Computed values

AlSe (No. 225) by HSE06 hybrid DFT => volume 19.9 Å³ per atom
LiCdAlTe3 (No. 8) by r2SCAN meta-GGA => volume 31.7 Å³ per atom
Zr2WN3 (No. 12) by r²SCAN+rVV10 => volume 11.3 Å³ per atom
ordered Sn0.4Ge0.6 (No. 160) by HSE06 hybrid DFT => volume 27.6 Å³ per atom
Ge4Se3S (Cm) by PET-OMat-S (machine-learned potential) => volume 29.4 Å³ per atom
MgZn4S5 (I-4) by r²SCAN+D3(BJ)-ATM => volume 19.9 Å³ per atom
Bi4O4TeS (No. 65) by LAK => volume 20.1 Å³ per atom
Ta2TiCo9 (P-3m1), +1.5% biaxial strain in the (0001) plane by r²SCAN+SOC => volume 11.7 Å³ per atom
Al2S3 (No. 12) by HSE06+D3(BJ) => volume 21.6 Å³ per atom
ScHf3Zr2 (No. 189) by DFT (PBEsol) => volume 22.0 Å³ per atom
MoW2N3 (Cm) by PET-MAD-S 1.6 (machine-learned potential) => volume 10.1 Å³ per atom
MoPt3 (No. 194) by DFT (PBEsol) => volume 15.0 Å³ per atom
Ca2LaNbO6 (No. 146) by optB88-vdW => volume 14.6 Å³ per atom
KGaSnS4 (No. 82) by DFT-LDA => volume 26.2 Å³ per atom
In2Al2As3P (Amm2) by DFT (PBEsol) => volume 24.6 Å³ per atom
osbornite (TiN) by DFT (PBEsol) => volume 9.3 Å³ per atom [observed: volume 9.51 Å³/atom (diffraction)]